compound  symmetry  functional  cell volume per atom [Å³ per atom]  lab value
MoSe2 (molybdenum diselenide)  #194  HSE06+D3  18.8  -
ScPd2O4  #88  DFT (r2SCAN)  10.8  -
Al3RhNi2Zr3  #189  DFT (r2SCAN)  16.4  -
TiMn3Te4  #164  DFT (r2SCAN)  24.4  -
Hf2PaO6  #136  DFT-PBE  14.0  -
K6Hg5O8  C2/m  DFT (r2SCAN)  21.4  -
orthorhombic ZnGeN2  Pna21  DFT (r2SCAN)  11.3  volume = 11.40 Å³/atom (diffraction)
Cu2Eu4S5  #164  DFT-PBE  21.8  -
KTmS2O8  #12  DFT (r2SCAN)  15.7  -
RhBiCl6  #148  r²SCAN+rVV10  23.7  -
RhCr3S6  #2  DFT-PBE  16.2  -
CaCu5-type Co5La  -  DFT (r2SCAN)  14.8  volume = 14.96 Å³/atom (diffraction)
Sn4La3Li4  #71  DFT (r2SCAN)  25.2  -
BaBeO2  I4/mcm  r²SCAN+rVV10  15.4  -
CdCs2O2  #139  DFT-PBE  29.9  -
AlInTe3  #12  vdW-DF3-opt2  33.8  -